Calculated properties

- monoclinic NiFeO(AsO4) (space group C2/c, monoclinic): r²SCAN+U atomic volume 11.7 Å³ per atom
- YMo3O6 (space group R3): r²SCAN+U signed distance to the hull of all other phases (positive above) 46 meV/atom
- ThFe4Al8 (space group I4/mmm): r²SCAN mass density 5.70 g/cc, signed distance to the hull of all other phases (positive above) -38 meV/atom, energy of cohesion 4.46 eV/atom, DOS at EF 0.49 per eV per atom
- orthorhombic thallium calcium bromide (space group Cmcm, orthorhombic): HSEsol magnetic moment 0.00 Bohr magnetons per atom
- hexagonal BaIn2Bi2 (space group P6_3/mmc, hexagonal): r²SCAN formation enthalpy -0.55 eV/atom
- hexagonal SrCa2(O2)3 (space group P6_3/mmc, hexagonal): r²SCAN formation enthalpy -1.99 eV/atom
- cubic LaIrPt (space group P2_13, cubic): r²SCAN formation enthalpy -0.60 eV/atom
- cubic Ru3Sn7 (space group Im-3m, cubic): PBE mass density 8.86 g/cc, signed distance to the hull of all other phases (positive above) -75 meV/atom, energy of cohesion 4.43 eV/atom, DOS at EF 0.44 per eV per atom
- monoclinic Pd7Se2 (space group P2_1/c, monoclinic): PBE atomic volume 16.1 Å³ per atom [measured: volume 15.45 Å³/atom (diffraction)]
- orthorhombic Ac2MnTcO6 (space group Pmma, orthorhombic): r²SCAN atomic volume 13.4 Å³ per atom
- tetragonal LuBi2O4Br (space group P4/mmm, tetragonal): DD-r²SCANH with spin-orbit coupling theoretical bandgap energy 2.61 eV
- tetragonal Ba5Ca2Th2O11 (space group I4/mmm, tetragonal): r²SCAN atomic volume 18.2 Å³ per atom